According to r2SCAN, WTi2VSe8 in Cmm2 has a net magnetic moment μ of 0.23 μB/atom.

According to LDA (VWN), manganous bromide in C2/m (+4.5% [010]/[001] shear strain) has a net magnetic moment μ of 0.00 μB/atom.

According to PBE, Ti2TaVO8 in Pmm2 has a net magnetic moment μ of 0.13 μB/atom.

According to LDA, FeCoMnNi in Pmmm (+1% [100] uniaxial strain) has a net magnetic moment μ of 0.98 μB/atom. When unstrained FeCoMnNi (fcc, Fm-3m) is measured, the saturation moment per atom is 0.19 μB (as-cast, not at 0 K).

According to PBEsol, GdRu2Ge2 in I4/mmm ((001) in-plane biaxial strain of -0.5%) has a net magnetic moment μ of 1.41 μB/atom. When unstrained GdRu2Ge2 (I4/mmm) is measured, the saturation moment per atom is 1.4 μB (in a saturating field, 2 K, vibrating-sample magnetometry).

At the PBE+U level, EuHgCl4 in I41/a shows a net magnetic moment μ of 1.17 μB/atom.

At the PBEsol level, sodium chromium oxide in C2/m (under 8 GPa) shows a net magnetic moment μ of 0.00 μB/atom.

According to r2SCAN, Pb2FeTaO6 in Fm-3m (+1% uniaxial strain along [111]) (remark: not the ground state) has a net magnetic moment μ of 0.50 μB/atom.